First-principles data

* HfSnGeSi3N8 [Pm], at 4.5 GPa: HSE06@PBE calculated smallest direct gap 3.328 eV
* Co2Ni3Cu2 [Cm], +1.6% [001] uniaxial strain, lateral dimensions fixed: PBEsol net magnetic moment 0.69 μB/atom
* Al2AsSb [R3m]: PBE hole mass (harmonic mean over directions) 0.198 m_e
* B4PN3 [P-43m]: revPBE+D3(BJ) volume 7.1 Å³/atom
* InLi7O4 [Pmmm]: SevenNet-l3i5 (machine-learned potential) formation energy -1.43 eV/atom
* MgLu2O4 [I4/mmm], lattice parameters set to MgLa2O4 values: PBEsol mean electron effective mass 0.28 m_e
* TiNbGe4 [F222], under 20 GPa: PBE density of states within about 0.2 eV of the Fermi level 0.283 states/eV per atom
* CuBiH4 [Cmmm]: rev-vdW-DF2 density of states at the Fermi level 0.196 states/eV per atom
* CrFe3O6 [R3], +2% biaxial strain in the (0001) plane: PBE lattice constant a 5.118 Å, lattice constant c 13.56 Å, density 5.110 g/cm³, mean distance to the nearest neighbour 1.954 Å, shortest distance from Cr to its first shell of neighbours 1.952 Å, longest distance from Cr to its first shell of neighbours 2.016 Å
* MoSnS4 [P-6m2]: rev-vdW-DF2 lowest optical phonon at the zone centre (negative if imaginary) 33.40 cm⁻¹
* AgCuSn [I4/mmm], +2% uniaxial strain along [110]: BLYP calculated band gap 0.00 eV
* ZrTaSnSe6 [P3m1], under 4 GPa: PBE+D3(BJ) density of states within about 0.2 eV of the Fermi level 0.303 states/eV per atom
* tetragonal zirconium dioxide, ε_[110] = +2%, uniaxial: PBEsol lattice constant a 3.614 Å, lattice constant c 5.163 Å, density 6.070 g/cm³, mean distance to the nearest neighbour 2.083 Å, shortest distance from O to its first shell of neighbours 2.083 Å, longest distance from O to its first shell of neighbours 2.083 Å; vs observed: unstrained ZrO2 (P42/nmc): a = 3.599, c = 5.159 Å (powder X-ray diffraction); unstrained ZrO2 (tetragonal, P42/nmc): density = 6.1 g/cm³ (high-temperature form)
* Rb4ZrSe4 [P-43m], -2% biaxial strain in the (110) plane: PET-OMat-S (machine-learned potential) volume 38.5 Å³/atom
* HfO2 [P42/nmc]: PET-OMat-S (machine-learned potential) shear modulus (Hill average) 55.30 GPa, Young's modulus (Hill average) 150.3 GPa, elastic constant C11 366.8 GPa, elastic constant C12 224.5 GPa, elastic constant C13 54.74 GPa, elastic constant C33 270.0 GPa; vs observed: HfO2 (P21/c): shear modulus = 109.2 GPa (powder, sonic resonance at room temperature), Young's modulus = 283.6 GPa (powder, sonic resonance at room temperature)
* LaPd5 [P6/mmm]: PBEsol volume 18.0 Å³/atom; vs observed: volume = 17.97 Å³/atom (diffraction)
* Li2NbO2 [C2/m]: PBE calculated band gap 0.00 eV
* TiSiC2 [P3m1], biaxially strained by -1% in the (0001) plane: MACE-MPA-0 (machine-learned potential) volume 11.7 Å³/atom
* ordered In0.8Al0.2N [R3m]: MACE-MPA-0 (machine-learned potential) (remark: without LO-TO splitting) highest zone-center phonon frequency 719 cm-1
* InAg3O2 [R-3m]: PBEsol (remark: doubtful: it relaxed to a cell whose proportions differ from the given one's by over 8%) density of states at the Fermi level 0.149 states/eV per atom
* rhombohedral BiFeO3 [R3c], at 4 GPa: r2SCAN largest spin moment on one atom 3.941 μB; vs observed: BiFeO3 (R3c) at ambient pressure: ordered moment = 3.8 μB (for Fe, approximate)
* Cu4OS [P-43m], +1% uniaxial strain along [111]: PBE energy relative to the unstrained cell 0.119 meV/atom
* InGaO3 [I4/mcm], at 9 GPa: SevenNet-l3i5 (machine-learned potential) volume 10.5 Å³/atom; vs observed: InGaO3 (P63/mmc) at ambient pressure: volume = 11.42 Å³/atom (diffraction)
* AuCu3-type YIn3 [Pm-3m]: PBEsol shear modulus (Hill average) 31.14 GPa, Young's modulus (Hill average) 80.44 GPa, elastic constant C11 102.7 GPa, elastic constant C12 45.08 GPa, elastic constant C44 32.81 GPa, Poisson's ratio (Hill average) 0.291
* KAg2PS4 [I-42m], +3% biaxial strain in the (100) plane: PET-MAD-S 1.6 (machine-learned potential) energy relative to the unstrained cell 5.488 meV/atom, mean in-plane stress, positive in tension 1.219 GPa
* Au2MgInSn [P-6m2]: PBEsol volume 22.0 Å³/atom
* ScHfMo2Ga2 [Amm2], ε_[010] = -3%, uniaxial: PBEsol calculated band gap 0.00 eV
* CsMn4O8 [I4/m]: r2SCAN largest spin moment on one atom 3.280 μB
* CrSbS3, sheet, +1.2% biaxial strain in its plane: PBEsol net magnetic moment 0.60 μB/atom
* Mg6S3SeTe2 [P3m1]: HSEsol calculated band gap 2.27 eV
* ordered Mg0.5Cd0.5Cl2, ultrathin sheet: HSE06 ionization energy 8.87 eV
* Ta3NbC4 [Cmmm]: PET-OMat-S (machine-learned potential) formation energy -0.61 eV/atom